Experimentally, unstrained ZnTe (F-43m) has a band gap of 2.26 eV. With DFT-LDA, we obtain for ZnTe in F-43m (-3% biaxial strain in the (110) plane, other dimensions held) a calculated energy gap of 1.61 eV.
In the lab, ScNbO4 (monoclinic wolframite-type, P2/c) shows a band gap of 4.8 eV (powder, UV-vis diffuse reflectance). With HSE, we obtain for ScNbO4 in P-4m2 a calculated energy gap of 3.29 eV.
Calculations on ordered Cd0.5Mg0.5S in R3m, #160 with GGA-PBEsol yield a calculated energy gap of 1.69 eV.
Measurements on unstrained LiTaO3 (R3c) find a band gap of 4.7 eV. Calculations on ferroelectric lithium tantalate in R3c, #161 (+2.4% biaxial strain in the (11-20) plane, other dimensions held) with HSE06@PBE yield a calculated energy gap of 5.44 eV.
With HSE06@PBE, we obtain for CsLaAl2As2 in Pm, #6 (remark: doubtful: the step to a band edge, which was taken from another method's bands, may not hold here) a calculated energy gap of 0.65 eV.
Calculations on Si3CGe2 in P3m1, #156 with GGA-PBE yield a calculated energy gap of 0.00 eV.
Calculations on ordered Hf0.75Zr0.25O2 in Cmmm, #65 with LDA (VWN) yield a calculated energy gap of 3.34 eV.
In experiments on NaBiS2 (alloy, Fm-3m), the band gap is 1.4 eV (nanostructure, optical absorption). With GW (G0W0 from PBE), we obtain for NaBiS2 in R-3m (+3% uniaxial strain along [11-20]) a calculated energy gap of 1.93 eV.
Calculations on ordered Ta0.5Nb0.5N in P-6m2, #187 (+3% biaxial strain in the (0001) plane, other dimensions held) with GGA-PBEsol yield a calculated energy gap of 0.00 eV.
Calculations on Hf4Ta2CN5 in P-3m1, #164 with TPSS yield a calculated energy gap of 0.00 eV.
Experimentally, GaSe (P63mc) has a band gap of 3.0 eV (film, 2 layers, 77 K, scanning tunnelling spectroscopy). Calculations on δ-gallium selenide in P63mc, #186 (+2.4% biaxial strain in the (0001) plane, other dimensions held) with r2SCAN+D3(BJ)-ATM yield a calculated energy gap of 1.00 eV.
In the lab, unstrained BaTiO3 (Pm-3m) shows a band gap of 3.41 eV (thermal gap from high-temperature equilibrium conductivity (above 600 C), conductivity minimum vs PO2). With GW (G0W0 from PBE), we obtain for cubic perovskite barium titanate (+1.8% shear strain between [001] and [110]) a calculated energy gap of 2.99 eV.
Calculations on La2YScO6 in Pm, #6 with MS2 yield a calculated energy gap of 3.62 eV.
With HSE, we obtain for ordered Mo0.5W0.5S1.5Se0.5 in Pm, #6 a calculated energy gap of 1.38 eV.
With GGA-PBEsol, we obtain for KLaRu2O6 in I-42m, #121 (+1.5% biaxial strain in the (001) plane, other dimensions held) a calculated energy gap of 0.00 eV.
Calculations on Y2GeSiO7 in Cm, #8 (-1.5% uniaxial strain along [001], other dimensions held) with HSE06@PBE yield a calculated energy gap of 6.21 eV.
With HSE, we obtain for ordered Hf0.75Zr0.25S1.5Se0.5 in Pm, #6 (+4.5% biaxial strain in the (001) plane) a calculated energy gap of 1.49 eV.
Calculations on AgLiO in P63/mmc with HSEsol yield a calculated energy gap of 0.00 eV.
With GGA-PBEsol, we obtain for In3Ga2AlP6 in Cm, #8 a calculated energy gap of 1.10 eV.
With r2SCAN+D3(BJ), we obtain for Tl4Ga4S3Se5 in P3m1 (+1% biaxial strain in the (0001) plane) a calculated energy gap of 0.18 eV.
Calculations on SrCaZr2O6 in P4/mmm with GGA-PBEsol yield a calculated energy gap of 3.24 eV.
Calculations on a 2D sheet of ordered BiSbS0.5Te2.5 with HSE06@PBE yield a calculated energy gap of 1.13 eV.
Calculations on Zr3Si3N8 in R3 with PBE0@PBE yield a calculated energy gap of 4.47 eV.
Measurements on unstrained ZnGeN2 (Pna21) find a band gap of 3.2 eV (powder, diffuse reflectance at room temperature). Calculations on ZnGeN2 in R-3m (+1.5% biaxial strain in the (10-10) plane, other dimensions held) with HSE06@PBE yield a calculated energy gap of 1.69 eV.